Computed values

cinnabar-type HgSe [P3221], +3% biaxial strain in the (11-20) plane, other dimensions held; HSE06+D3(BJ) (remark: without LO-TO splitting); top zone-centre optical mode 229 cm-1 [lab value: unstrained HgSe (F-43m): highest zone-centre phonon 133 cm⁻¹ (90 K, Raman scattering)]
K2LiScI2Br4 [I4/m]; GGA-PBEsol (remark: without LO-TO splitting); top zone-centre optical mode 258 cm-1
Ge3PO4F3 [P1]; GGA-PBEsol (remark: without LO-TO splitting); top zone-centre optical mode 1039 cm-1
cesium niobium oxide (CsNbO3) [R3m]; MACE-MPA-0 (machine-learned potential) (remark: without LO-TO splitting); top zone-centre optical mode 646 cm-1
IrGaGe [F-43m], on the lattice of CoGaGe; SevenNet-l3i5 (machine-learned potential) (remark: without LO-TO splitting); top zone-centre optical mode 237 cm-1
intermetallic Ta3Nb4 [I4/mmm], +1.5% biaxial strain in the (110) plane, other dimensions held; GGA-PBEsol (remark: without LO-TO splitting); top zone-centre optical mode 195 cm-1
magnesium titanium fluoride (MgTiF6) [Fm-3m]; AM05 (remark: without LO-TO splitting); top zone-centre optical mode 663 cm-1
cesium yttrium cadmium chloride (CsYCdCl6) [P312]; DFT-LDA (remark: without LO-TO splitting); top zone-centre optical mode 275 cm-1
Sr2IrH5 [I4mm], +2.4% uniaxial strain along [001]; r²SCAN (remark: without LO-TO splitting); top zone-centre optical mode 1991 cm-1
skippenite (Bi2Se2Te) [R-3m], +1.5% biaxial strain in the (0001) plane; rVV10 (remark: without LO-TO splitting); top zone-centre optical mode 153 cm-1 [lab value: unstrained Bi2Se2Te (rhombohedral tetradymite-type, R-3m): highest zone-centre phonon 159 cm⁻¹ (300 K, polarised micro-Raman)]
lithium gold bismuth chloride (LiAu2BiCl6) [R-3]; SevenNet-0+D3(BJ) (machine-learned potential) (remark: without LO-TO splitting); top zone-centre optical mode 258 cm-1
chalcopyrite ZnGeSb2 [I-42d], -3% biaxial strain in the (001) plane; r²SCAN (remark: without LO-TO splitting); top zone-centre optical mode 234 cm-1
RuAl2 [Fddd], -1.5% uniaxial strain along [010]; GGA-PBEsol (remark: without LO-TO splitting); top zone-centre optical mode 468 cm-1
MgZn4Se2Te3 [R3m], -1% uniaxial strain along [1-100]; HSE (remark: without LO-TO splitting); top zone-centre optical mode 303 cm-1
Cd3MgSTe3 [P3m1]; PET-MAD-S 1.6+D3(BJ) (machine-learned potential) (remark: without LO-TO splitting); top zone-centre optical mode 293 cm-1
Sb4S3SeTe2 [R3m], +1.8% shear strain between [11-20] and [1-100]; PET-MAD-S 1.6+D3(BJ) (machine-learned potential) (remark: without LO-TO splitting); top zone-centre optical mode 265 cm-1
ZnSe [R3m], +1% biaxial strain in the (0001) plane; PET-OMat-S (machine-learned potential) (remark: without LO-TO splitting); top zone-centre optical mode 223 cm-1 [lab value: unstrained ZnSe (zinc blende, F-43m): highest zone-centre phonon 205 cm⁻¹ (powder, 300 K, Raman scattering)]
intermetallic Ba2Rh2Zn [R-3m], -0.8% biaxial strain in the (0001) plane; r²SCAN (remark: without LO-TO splitting); top zone-centre optical mode 218 cm-1
intermetallic VPt2Ag [P4/mmm]; optPBE-vdW (remark: without LO-TO splitting); top zone-centre optical mode 278 cm-1
NaTaOCl4 [C2], -2.4% biaxial strain in the (100) plane; HSE06+D3(BJ) (remark: without LO-TO splitting); top zone-centre optical mode 578 cm-1
TiCu4 [I4/m]; HSE (remark: without LO-TO splitting); top zone-centre optical mode 266 cm-1
rubidium magnesium antimonide (RbMg4Sb3) [P4/mmm]; GGA-PBEsol (remark: without LO-TO splitting); top zone-centre optical mode 273 cm-1
Sn3MnO [Pm-3m]; MACE-MPA-0 (machine-learned potential) (remark: without LO-TO splitting); top zone-centre optical mode 165 cm-1
CaTlO6Br [P312]; r2SCAN+D3(BJ)-ATM (remark: without LO-TO splitting); top zone-centre optical mode 644 cm-1